Computed values

LiLa2NbO6 (P21/c), (11-3) surface; DFT-r2SCAN; E_surf 1.02 J/m^2
NaMgVO4 (Cmcm); DFT-r2SCAN; shear modulus 48 GPa; elastic modulus 124 GPa
B1 barium sulfide; diffusion Monte Carlo on cohesion (with LDA's fixed nodes, against r2SCAN+rVV10); DMC correction to the cohesive energy -0.24 eV per atom
Fe4GaAl3 (Pmmm); DFT-r2SCAN; incompressibility 141 GPa
Mn2Ni (Pnma); DFT-r2SCAN; shear modulus 58 GPa; elastic modulus 149 GPa
Sr3Al2N4 (Pnna); DFT-r2SCAN; incompressibility 94 GPa
MgVO3 (Cmcm); DFT-r2SCAN; fully quasi-harmonic mean linear thermal expansivity at T = 300 K computed with r2SCAN 1.5 ppm/K; fraction of the positive contribution to thermal expansion canceled by modes with negative Grüneisen parameters at 300 K (r2SCAN) 71 %; minimum eigenvalue of the thermal expansion tensor at T = 300 K calculated with r2SCAN -3.3 ppm/K; highest linear thermal expansivity over all directions at 300 K from r2SCAN 4.5 ppm/K
Cu2CdGeTe2Se2 (C2); DFT-r2SCAN; density 5.85 g/cm3; energy above the convex hull of competing phases 21 meV/atom; cohesive energy 3.10 eV per atom
Cs3AuPb4 (Pmmn); HSEsol; calculated E_gap 0.83 eV
PbTi3O7 (P21/m); DFT-HSE06; modulus of elasticity (HSE06) 190 GPa; HSE06 shear modulus G 74 GPa; K_HSE06 149 GPa; acoustic impedance Z 37.77 MRayl
Mn3Pd5Sn2 (R-3m); DFT-r2SCAN; formation enthalpy -0.52 eV per atom
Li3AlH6 (R-3); DFT-r2SCAN; shear modulus 26 GPa; elastic modulus 63 GPa
Ga-jadeite (NaGaSi2O6); DFT-HSE06; K_HSE06 125.4 GPa; HSE06 shear modulus G 71 GPa; modulus of elasticity (HSE06) 180 GPa; vs experiment: bulk modulus 122 GPa (clinopyroxene, 300 K)
YAgHg2F8 (I422); AFQMC on the volume (with the RPA's size correction); V_AFQMC 14.20 Å³ per atom; auxiliary-field quantum Monte Carlo correction to the volume -1.0 %
Cs2LiVO4 (Cmc2_1); r2SCAN+rVV10; formation enthalpy -2.50 eV per atom
TiNb3O6 (R-3); DFT-r2SCAN; shear modulus 79 GPa; elastic modulus 205 GPa
NaGe2N3 (1 1 0) (Cmc2_1); DFT-r2SCAN; E_surf 1.25 J/m^2
potassium ozonide (KO3) (I4/mcm); DFT-r2SCAN; max. atomic moment 0.30 μ_B; μ_0M_s 0.00 T; energy of the lowest non-ferromagnetic order relative to the ferromagnetic state -2 meV per magnetic atom
chalcopyrite magnesium silicon nitride; DFT-r2SCAN; volume 10.6 Å³ per atom
Sc2CuSi2 (P4/mbm), (100) surface; DFT-r2SCAN; WF 3.86 eV
Mg3FeO4 (C2/m); r2SCAN+U; volume 9.6 Å³ per atom
Y2ZnSi3 (Fddd); DFT-r2SCAN; shear modulus 65.7 GPa; elastic modulus 161 GPa
CaSc2O (R-3m), NSP calculation; DFT-r2SCAN; density 3.00 g/cm3; cohesive energy 4.63 eV per atom; electronic density of states at the Fermi level N(EF) 0.669 per eV per atom
InAlO2 (0001) (R-3m); r2SCAN+rVV10; WF 3.93 eV
Sn2TeSe (R-3m); DFT-r2SCAN; formation enthalpy -0.33 eV per atom
BaNi2Zn9 (3 1 0) (I4_1/amd), NSP calculation; DFT-r2SCAN; E_surf 1.08 J/m^2
Ti3SiN2 (P6_3/mmc); DFT-r2SCAN; formation enthalpy -1.52 eV per atom
Li3Ca2Ni3N3 (P2/m); DFT-r2SCAN; volume 13.4 Å³ per atom
RbAlP (C2/m); DFT-r2SCAN; formation enthalpy -0.58 eV per atom
aluminum antimonate (AlSbO4) (Cmmm); DFT-r2SCAN; volume 10.2 Å³ per atom
Cr2VTe4 (C2/m); r2SCAN+rVV10; density 6.43 g/cm3; energy above the convex hull of competing phases 3 meV/atom; cohesive energy 3.71 eV per atom; electronic density of states at the Fermi level N(EF) 0.37 per eV per atom
Mn2FeAl3 (P4/mmm); DFT-r2SCAN; density 5.15 g/cm3; energy above the convex hull of competing phases 17 meV/atom; cohesive energy 3.93 eV per atom; electronic density of states at the Fermi level N(EF) 0.48 per eV per atom